Crystal; Space group; Case; Functional; Remark; Result; experimental value
Ti₂BiAs; R3̄m; on the lattice of Zr2BiAs; HSE06; -; bulk modulus 47 GPa; -
RuNiAl₂; P4/mmm; -; GGA-PBEsol; without LO-TO splitting; highest zone-center phonon 392 cm⁻¹; -
Zn5CdSnO8; Immm; -; GGA-PBEsol; -; electron effective mass 0.18 electron masses; -
C6H2B2Cl2O4; P-1; at 1 GPa; r²SCAN+D3(BJ); -; volume 12 Å³ per atom; C6H2B2Cl2O4 (P-1) at ambient pressure: volume = 13.04 Å³/atom (100 K, diffraction)
RbLi₂AsCl₆; R3̄; -; WC; doubtful: it includes the strain energy of another functional's geometry; formation energy -1.5 eV per atom; -
Ti4Se5S3; Pm; -; r²SCAN+D3(BJ); -; volume 21 Å³ per atom; -
PtN2; Pa-3; +1.6% biaxial strain in the (001) plane, other dimensions held; HSE06; -; "calculated smallest direct gap 2.477 eV; hole mass (harmonic mean over directions) 0.259 m_e; energy relative to the unstrained cell 13.18 meV/atom; mean in-plane stress, positive in tension 13.83 GPa"; -
Cs₂RhBr₅; P4/mmm; on the lattice of Cs2RhCl5; SCAN+rVV10; doubtful; density of states within about 0.2 eV of the Fermi level 0.621 states/eV per atom; -